[B3PW91] Hg3ZrSe2Cl6 (space group P21/c), Cd substituting for Hg (site 1 of 2), 1 in 6: theoretical widest gap near the Fermi level = 3.928 eV, theoretical gap between filled and empty levels = 3.928 eV
[HSEsol] B4PAs2Sb (space group #160), neutral Sb antisite on the P site, 32-site supercell: theoretical widest gap near the Fermi level = 1.158 eV, theoretical gap between filled and empty levels = 1.158 eV
[PBEsol] ZnAl2SnO6 (space group #146): theoretical widest gap near the Fermi level = 2.602 eV, theoretical gap between filled and empty levels = 2.602 eV
[r²SCAN] Mg3S2Se (space group #71): theoretical widest gap near the Fermi level = 2.969 eV, theoretical gap between filled and empty levels = 2.969 eV
[HSE06] tetragonal WO3 (space group #130), substitutional Cd impurity at the W site, site fraction 1/8 (remark: doubtful: the moment doesn't fit the electron count, so bands are partly filled on this k-mesh): theoretical widest gap near the Fermi level = 1.085 eV, theoretical gap between filled and empty levels = 0.000 eV, net spin moment of the cell = 1 μB, largest spin moment on one atom = 1.036 μB; vs experimental value: undoped WO3 (P21/c): band gap 2.8 eV (approximate)
[HSE06] MgZn5S3Te3 (space group #156), substitutional Se impurity at the S site (next to 4 Zn), site fraction 1/9: theoretical widest gap near the Fermi level = 1.457 eV, theoretical gap between filled and empty levels = 1.457 eV
[MN12-SX] AuTlBr4 (space group #12) (remark: doubtful): theoretical widest gap near the Fermi level = 1.769 eV
[PBE0-1/3] Ra2YOsO6 (space group #225), substitutional Se impurity at the O site, site fraction 1/18 (remark: not the ground state): theoretical widest gap near the Fermi level = 2.965 eV, theoretical gap between filled and empty levels = 2.965 eV, net spin moment of the cell = 9 μB, largest spin moment on one atom = 1.736 μB
[HSE06] InAl6P4As3 (space group #160), substitutional Si impurity at the P site (site 3 of 4), site fraction 1/12: theoretical widest gap near the Fermi level = 1.794 eV, theoretical gap between filled and empty levels = 0.000 eV
[HSE06] ordered InP0.25As0.75 (space group #6), neutral P antisite on the As site (site 3 of 3), 32-site supercell: theoretical widest gap near the Fermi level = 0.639 eV, theoretical gap between filled and empty levels = 0.639 eV
[HSE06] InGa2P3 (space group #115): theoretical widest gap near the Fermi level = 2.026 eV, theoretical gap between filled and empty levels = 2.026 eV
[HISS] RbKAuP (space group #38): theoretical widest gap near the Fermi level = 1.563 eV, theoretical gap between filled and empty levels = 1.563 eV
[HISS] CaPS3 (space group #14), substitutional O impurity at the S site (site 3 of 3), site fraction 1/24 (remark: doubtful: the cell isn't fully relaxed): theoretical widest gap near the Fermi level = 4.906 eV, theoretical gap between filled and empty levels = 4.906 eV
[HSE06] CsRbLi2Se2 (space group #99), neutral Se monovacancy (site 1 of 2), 48-site supercell: theoretical widest gap near the Fermi level = 2.143 eV, theoretical gap between filled and empty levels = 1.294 eV
[HSE06] BaCu2O2 (space group #141), substitutional Au impurity at the Cu site, site fraction 1/12: theoretical widest gap near the Fermi level = 2.575 eV, theoretical gap between filled and empty levels = 2.575 eV
[HSE06] Fr2NiO2 (space group #139), substitutional N impurity at the O site, site fraction 1/10 (remark: doubtful): theoretical widest gap near the Fermi level = 1.825 eV
[DD-r²SCANH] ordered Hf0.5Zr0.5O2 (space group #109), neutral Hf monovacancy, 24-site supercell (remark: doubtful): theoretical widest gap near the Fermi level = 3.223 eV
[HSE06] InGaBAs3 (space group #44): theoretical widest gap near the Fermi level = 0.709 eV, theoretical gap between filled and empty levels = 0.709 eV
[B3PW91] orthorhombic ZnGeN2, substitutional Sn impurity at the Ge site, site fraction 1/8: theoretical widest gap near the Fermi level = 3.264 eV, theoretical gap between filled and empty levels = 3.264 eV; vs experimental value: undoped ZnGeN2 (Pna21): band gap 3.2 eV (powder, diffuse reflectance at room temperature)
[PBEsol0] TiSnPt2S8 (space group #156): theoretical widest gap near the Fermi level = 1.331 eV, theoretical gap between filled and empty levels = 1.331 eV
[DD-r²SCANH] Zn2CrAl3O8 (space group #166), neutral O self-interstitial, 28-site supercell: theoretical widest gap near the Fermi level = 6.401 eV, theoretical gap between filled and empty levels = 6.401 eV, net spin moment of the cell = 6 μB, largest spin moment on one atom = 2.578 μB
[BLYP+D3(BJ)] ZnAl2Se3Te (space group P1): theoretical widest gap near the Fermi level = 1.964 eV, theoretical gap between filled and empty levels = 1.964 eV
[DD-r²SCANH] MgSeO3 (space group Pnma): theoretical widest gap near the Fermi level = 6.688 eV, theoretical gap between filled and empty levels = 6.688 eV
[DSH] ordered Cd0.25Zn0.75O (space group #4): theoretical widest gap near the Fermi level = 2.978 eV, theoretical gap between filled and empty levels = 2.978 eV; vs experimental value: Cd0.25Zn0.75O (alloy, P63mc): band gap 2.46 eV (film, near-band-edge luminescence)
[r²SCAN] SnGe2As4 (space group #111), substitutional In impurity at the Ge site, site fraction 1/8: theoretical widest gap near the Fermi level = 0.343 eV, theoretical gap between filled and empty levels = 0.000 eV
[r²SCAN+rVV10] NiF4 (space group #2), substitutional O impurity at the F site (3-fold site), site fraction 1/28: theoretical widest gap near the Fermi level = 1.635 eV, theoretical gap between filled and empty levels = 1.038 eV
[HISS] In5Ga3P4As4 (space group #8): theoretical widest gap near the Fermi level = 1.405 eV, theoretical gap between filled and empty levels = 1.405 eV
[vdW-DF-C09] 2H-WSe2 (space group #194), substitutional C impurity at the Se site, site fraction 1/16: theoretical widest gap near the Fermi level = 0.228 eV, theoretical gap between filled and empty levels = 0.228 eV; vs experimental value: WSe2 (P63/mmc): band gap 1.2 eV (n-type)
[r²SCAN+D3(BJ)-ATM] V2OF4 (space group #2), substitutional Ti impurity at the vanadium site, site fraction 1/8 (remark: doubtful): theoretical widest gap near the Fermi level = 0.675 eV
[vdW-DF3-opt1] Zn3Ga2Sn3N8 (space group P-4), C substituting for N (next to 1 Ga, 2 Sn and 1 Zn), 12.5% C: theoretical widest gap near the Fermi level = 0.284 eV, theoretical gap between filled and empty levels = 0.000 eV
[r²SCAN] Cd3AsCl2Br (space group #6), substitutional Te impurity at the Cl site (2-fold site), site fraction 1/8: theoretical widest gap near the Fermi level = 1.070 eV, theoretical gap between filled and empty levels = 0.108 eV
[r²SCAN50] Cu2HfSSe2 (space group #2), neutral S antisite on the Se site (6-fold site), 24-site supercell: theoretical widest gap near the Fermi level = 3.833 eV, theoretical gap between filled and empty levels = 3.833 eV